Calculated properties

## tetragonal LiCrTiO4 (P-4m2)
r2SCAN+U results
largest site-resolved magnetic moment: 2.38 Bohr magnetons
spontaneous magnetization: 0.00 T
energy by which FM order is favored over the best competing order: -27 meV per magnetic atom

## trigonal NiCoF6 (P-31c)
r2SCAN+U results
largest site-resolved magnetic moment: 1.72 Bohr magnetons
spontaneous magnetization: 0.41 T
energy by which FM order is favored over the best competing order: 5.5 meV per magnetic atom

## tetragonal Sr3Co2O4Cl2 (I4/mmm)
r2SCAN+U results
largest site-resolved magnetic moment: 2.47 Bohr magnetons
spontaneous magnetization: 0.00 T
energy by which FM order is favored over the best competing order: -103 meV per magnetic atom

## tetragonal KCo2Se2 (I4/mmm)
r2SCAN results
largest site-resolved magnetic moment: 2.06 Bohr magnetons
spontaneous magnetization: 0.00 T
energy by which FM order is favored over the best competing order: -2 meV per magnetic atom
experiment: ordered moment = 0.72 μB (single crystal, for Co, SQUID-VSM magnetisation)

## K8GdBi (P4/nmm)
r2SCAN results
largest site-resolved magnetic moment: 7.18 Bohr magnetons
spontaneous magnetization: 0.13 T
Fermi-level spin polarization magnitude: 11 %

## monoclinic MnTcI2Br4 (C2)
r2SCAN+U results
largest site-resolved magnetic moment: 4.53 Bohr magnetons
spontaneous magnetization: 0.00 T
energy by which FM order is favored over the best competing order: -14 meV per magnetic atom

## orthorhombic GdCrNbN4 (Amm2)
r2SCAN results
largest site-resolved magnetic moment: 6.87 Bohr magnetons
spontaneous magnetization: 0.76 T
Fermi-level spin polarization magnitude: 59 %
energy by which FM order is favored over the best competing order: -18 meV per magnetic atom

## tetragonal NdScSi (I4/mmm)
PBE results
remark: 4f moments left out
largest site-resolved magnetic moment: 0.19 Bohr magnetons
spontaneous magnetization: 0.12 T
Fermi-level spin polarization magnitude: 17 %
energy by which FM order is favored over the best competing order: 3 meV per magnetic atom

## monoclinic Li2EuYO4 (P21)
r2SCAN results
remark: the magnetic order is undecided
largest site-resolved magnetic moment: 5.91 Bohr magnetons
spontaneous magnetization: 0.65 T
energy by which FM order is favored over the best competing order: 0.0 meV per magnetic atom

## K9V2P4F5 (I4mm)
r2SCAN results
remark: the magnetic order is undecided
largest site-resolved magnetic moment: 1.14 Bohr magnetons
spontaneous magnetization: 0.05 T
energy by which FM order is favored over the best competing order: 0.0 meV per magnetic atom

## CrVS3 (P6322)
r2SCAN results
largest site-resolved magnetic moment: 2.68 Bohr magnetons
spontaneous magnetization: 0.28 T
Fermi-level spin polarization magnitude: 100 %
energy by which FM order is favored over the best competing order: -68 meV per magnetic atom

## tetragonal Na2Ti2Sb2O (I4/mmm)
PBE results
largest site-resolved magnetic moment: 0.16 Bohr magnetons
spontaneous magnetization: 0.04 T
Fermi-level spin polarization magnitude: 29 %
energy by which FM order is favored over the best competing order: 0.0 meV per magnetic atom

## rhombohedral CaCo2SbO6 (R3)
r2SCAN results
largest site-resolved magnetic moment: 2.52 Bohr magnetons
spontaneous magnetization: 0.31 T
energy by which FM order is favored over the best competing order: 3 meV per magnetic atom

## cubic V4Co4Ge5 (P-43m)
r2SCAN results
largest site-resolved magnetic moment: 0.78 Bohr magnetons
spontaneous magnetization: 0.13 T
Fermi-level spin polarization magnitude: 62 %

## orthorhombic Rb4LiFe2O8 (Pmn21)
r2SCAN+U results
remark: the magnetic order is undecided
largest site-resolved magnetic moment: 2.34 Bohr magnetons
spontaneous magnetization: 0.22 T
energy by which FM order is favored over the best competing order: 0.0 meV per magnetic atom

## Ce4B2Cl5 (Immm)
r2SCAN results
largest site-resolved magnetic moment: 0.99 Bohr magnetons
spontaneous magnetization: 0.00 T
Fermi-level spin polarization magnitude: 0.0 %
energy by which FM order is favored over the best competing order: -30 meV per magnetic atom